Calculated properties

S8Ta2VW in P3m1, trigonal, neutral point defect Vac(Ta) (site 2 of 2), cell size N_atoms = 36 / HSE06+D3(BJ) (remark: doubtful) / total spin magnetic moment of the cell: 3.953 μB
Mg2N2Zn(100) surface in I4/mmm, tetragonal, slab thickness = 4.7 Å / HISS / theoretical energy band gap: 0.0 eV
Cu4RuY5, film, in (110) orientation,, approx. thickness 7 Å, Ag instead of the outermost Cu / LDA / E_vac − EF: 3.2 eV
Hg8S3SeTe4 in C2, monoclinic / r2SCAN / formation energy: -0.2 eV atom⁻¹
TiNb2Si5Ge in C2 / PBEsol / atomic volume: 14 Å³ per atom
Ni2PPd(001) surface in Cmcm, orthorhombic, slab thickness = 6.5 Å / HSE06 (remark: doubtful: it includes the strain energy of another functional's geometry) / surface energy σ: 1.9 J/m^2
Ag2BInSe4 in I-4, tetragonal, point defect P(Se), site fraction 1/16 / r2SCAN / a-axis lattice constant: 5.891 Å / c-axis lattice parameter: 10.70 Å / average nearest-neighbor distance at the doped site: 1.942 Å / per-atom volume change ΔV/V0: -1.174 %
O7Sr2Ta2 in Cmcm, orthorhombic / HSE06 / theoretical energy band gap: 4.4 eV; vs measured: band gap = 4.6 eV